{"compound": "BaZnOSe", "space_group": "P3m1", "method": "r2SCAN", "remark": "doubtful", "reciprocal of the direction-averaged inverse hole effective mass [m0]": 0.402}
{"compound": "LaBr₂ (lanthanum dibromide)", "space_group": "No. 160", "method": "vdW-DF3-opt1", "mean magnitude of the group velocity on the Fermi surface [10⁵ m/s]": 1.121}
{"compound": "In₂ZnZrN₄", "space_group": "No. 6", "method": "HISS", "calculated min. direct gap [eV]": 2.433, "reciprocal of the direction-averaged inverse hole effective mass [m0]": 0.557}
{"compound": "HfZrTiTe₆", "space_group": "No. 156", "method": "vdW-DF3-opt2", "calculated Eg [eV]": 0.00}
{"compound": "LiScCl4", "space_group": "P2/m", "method": "HSE06+D3", "lowest optical phonon frequency at Γ (imaginary shown as negative) [cm^-1]": 97.53}
{"compound": "Y₂PtPdP₂", "space_group": "No. 187", "method": "WC", "calculated Eg [eV]": 0.00}
{"compound": "CdHg3ZnTe5", "space_group": "R3m", "method": "PET-OMAD-S (machine-learned potential)", "lowest optical phonon frequency at Γ (imaginary shown as negative) [cm^-1]": 13.28}
{"compound": "Ta4AuC2P", "space_group": "P-6m2", "method": "r2SCAN", "N(E) within ~0.2 eV of EF [states/eV per atom]": 0.360}
{"compound": "MgZn5", "space_group": "P-62m", "method": "AM05", "remark": "doubtful", "N(E) within ~0.2 eV of EF [states/eV per atom]": 0.281}
{"compound": "Tl₃In₂Cl₂Br₃", "space_group": "No. 8", "system": "+2.4% biaxial strain in the (001) plane", "method": "r2SCAN", "remark": "without LO-TO splitting", "maximum zone-center phonon frequency (no LO-TO splitting) [cm^-1]": 121}
{"compound": "AlB₂P₂As", "space_group": "No. 44", "system": "-0.5% biaxial strain in the (100) plane", "method": "r2SCAN", "V/N [Å³ per atom]": 14.9}
{"compound": "Ti₄AuAg", "space_group": "No. 65", "method": "r2SCAN", "formation energy per atom [eV per atom]": -0.23}
{"compound": "InAsS4", "space_group": "I-4", "method": "PBEsol", "remark": "without LO-TO splitting", "maximum zone-center phonon frequency (no LO-TO splitting) [cm^-1]": 401}
{"compound": "KZn₂BO₃Cl₂", "space_group": "No. 155", "system": "+1.5% biaxial strain in the (0001) plane, other dimensions held", "method": "HSE06", "calculated Eg [eV]": 5.50, "expt.": "unstrained KZn2BO3Cl2 (R32): optical gap = 6.39 eV (UV absorption)"}
{"compound": "wurtzite boron nitride", "system": "+3.38% shear strain between [1-100] and [11-20]", "method": "r2SCAN", "static dielectric constant κ": 6.9, "expt.": "unstrained BN (hexagonal, P63/mmc): static permittivity = 4 (ceramic, at 1 MHz, hot-pressed)"}
{"compound": "InGa4P2As3", "space_group": "R3m", "method": "r2SCANh", "V/N [Å³ per atom]": 22.7}
{"compound": "Cs2Na3LiF6", "space_group": "C2", "method": "PBEsol", "remark": "without LO-TO splitting", "maximum zone-center phonon frequency (no LO-TO splitting) [cm^-1]": 386}
{"compound": "Ti₄Pt₄GeSi₃", "space_group": "No. 121", "method": "PBEsol", "V/N [Å³ per atom]": 16.8}
{"compound": "Sc₄Au₃In", "space_group": "No. 166", "system": "-1% biaxial strain in the (10-10) plane", "method": "r2SCAN+SOC", "N(E) within ~0.2 eV of EF [states/eV per atom]": 0.651, "strain energy [meV per atom]": 1.941, "average in-plane stress (σxx + σyy)/2 (tensile > 0) [GPa]": -1.575}
{"compound": "BaYF5", "space_group": "P4/mmm", "method": "r2SCAN+D3(BJ)", "calculated Eg [eV]": 7.42}
{"compound": "CaIn2Sn2", "space_group": "P-3m1", "method": "r2SCAN", "volumetric mass density [g/cm³]": 5.654, "⟨dNN⟩ [angstrom]": 2.975, "lattice parameter a [angstrom]": 4.726, "length of lattice vector c [angstrom]": 7.699, "avg. NN distance at the Sn site (7 neighbors) [angstrom]": 3.088}
{"compound": "LiO", "space_group": "Immm", "method": "MACE-MPA-0 (machine-learned potential)", "V/N [Å³ per atom]": 9.2, "expt.": "LiO (P63/mmc): volume = 8.37 Å³/atom (diffraction)"}
{"compound": "Mg3Ti4Al", "space_group": "P4/mmm", "method": "PBEsol", "elastic modulus C33 [GPa]": 90.20, "elastic modulus C44 [GPa]": 82.77, "Hill-averaged Poisson ratio": 0.327}
{"compound": "ZrCuSi₂", "space_group": "No. 129", "method": "r2SCAN", "formation energy per atom [eV per atom]": -0.54}